DFT results

* BaNa2S2 (space group P-3m1), (11-20) surface, 13.6 Å film: PBEsol electron affinity 1.93 eV
* Ge1 Ni6 Pt2 Si3 (space group Pm, monoclinic), neutral point defect V(Ni) (site 1 of 6), 24-atom host supercell: PBEsol (remark: doubtful: the average over energy may be far from the value at the Fermi level itself, and can even change the other way) density of states within about 0.4 eV of the Fermi level 0.384 states/eV per atom
* Ga1 In1 Se2 (space group P63mc, hexagonal), 2D sheet, 3L: HSE06@PBE computed smallest direct gap 1.438 eV
* As1 In2 Sb1 (space group P3m1, trigonal): revPBE+D3(BJ) computed band gap 0.00 eV; vs observed: InAs0.50Sb0.50 (alloy, zinc blende, F-43m): band gap 0.11 eV (film, 5 K, magneto-infrared transmission)
* Al1 Ni1 Y1 (space group P-62m, hexagonal): PET-OMat-S (machine-learned potential) volume 18.2 Å³ per atom
* Al2In3GaN6 (space group Cm): PET-MAD-S 1.6 (machine-learned potential) volume 12.9 Å³ per atom
* Fe (space group Fm-3m, cubic), point defect Cu(Fe), sublattice concentration 1/27: r2SCAN+rVV10 (remark: doubtful: the cells may be in different spin or electronic states, so their differences needn't come from the stated change) substitution energy -15.54 eV
* Sb2 Se3, 2D sheet: PBEsol lattice constant a 3.992 Å, mean distance to the nearest neighbour 2.815 Å, height between the outermost atoms 6.838 Å, mean distance from Sb to its 6 nearest neighbours 2.872 Å
* Ga2AlPAs2 (space group I-4m2), neutral Al vacancy, under +2% of biaxial strain in the (001) plane (on the ordered crystal's own axes), 30-atom cell: PBE (remark: doubtful: the moment doesn't fit the electron count, so bands are partly filled on this k-mesh) computed widest gap near the Fermi level 0.696 eV, computed gap between filled and empty levels 0.000 eV
* Hg2 La1(11-20) surface (space group P6/mmm, hexagonal), 7.5-Å-thick slab: r2SCAN+D4 density of states within about 0.2 eV of the Fermi level 0.840 states/eV per atom
* epsilon-FeSi(001) surface, 13.3-Å-thick slab: PBE (remark: doubtful) work function 4.56 eV
* Mg3 S5 Se1 Zn3 (space group P3m1, trigonal), point defect Li(Zn) (site 3 of 3), sublattice concentration 1/9: PBEsol lattice constant a 3.901 Å, lattice constant c 19.45 Å, mean distance from the doped site to its 4 nearest neighbours 2.450 Å, change in volume per atom -0.090 %
* As5 In6 Sb1 (space group P31m, trigonal): MACE-MPA-0 (machine-learned potential) formation energy -0.23 eV per atom
* Au4Al5Ga3 (space group P-43m): r2SCAN+D3(BJ)-ATM density of states within about 0.4 eV of the Fermi level 0.274 states/eV per atom
* O4 Ru1 Ti1, (010)-cut slab, thickness ≈ 13 Å, indexed as {110} in the underlying tetragonal cell, S substituted for the outermost O: WC density of states within about 0.2 eV of the Fermi level 0.574 states/eV per atom, spin polarisation near the Fermi level 11.23 %, largest spin moment on one atom 0.418 μB
* 2H-SnS2 (space group P-3m1, trigonal), 2D sheet, 1L: HSE06 ionization energy 7.35 eV; vs observed: SnS2 (P-3m1): ionisation energy 6.44 eV (single crystal, 300 K, slight surface contamination, possible band bending, XPS)
* Ge1 Hf1 O4 (space group Cmmm, orthorhombic): PBE0@PBE computed band gap 3.97 eV
* Si4 Ta1 Ti1 (space group F222, orthorhombic): AM05 density of states within about 0.2 eV of the Fermi level 0.253 states/eV per atom
* aphthitalite (K3NaS2O8), Rb substituting for K (20-fold site), 1 in 9: HSE06@PBE computed widest gap near the Fermi level 7.394 eV, computed gap between filled and empty levels 7.394 eV
* Hg4 S4 Se1 Te3 Zn4 (space group P3m1, trigonal): LDA (remark: doubtful: it includes the strain energy of another functional's geometry) energy of mixing from ZnHgSSe and ZnHgSTe in the P3m1 structure 1.827 meV/atom
* Hf1 S4 Si4 Zr3 (space group I4mm, tetragonal): PW91 (remark: doubtful: it includes the strain energy of another functional's geometry) energy of mixing from ZrSiS and HfSiS in the P4/nmm structure -0.079 meV/atom
* Mg4Zn3O7 (space group C2/m), F substituting for O (site 4 of 4), 1 in 21: PBE substitution energy 0.79 eV
* Nb1 S2 Se2 Sn1 (space group Cm, monoclinic), 2D sheet, 2L: PBE+D3(BJ) mean distance to the nearest neighbour 2.526 Å, height between the outermost atoms 8.949 Å, mean spacing of the layers 5.781 Å
* Al1 B2 N3(010) surface (space group Cm, monoclinic), 5.3-Å-thick slab: PBE computed band gap 2.49 eV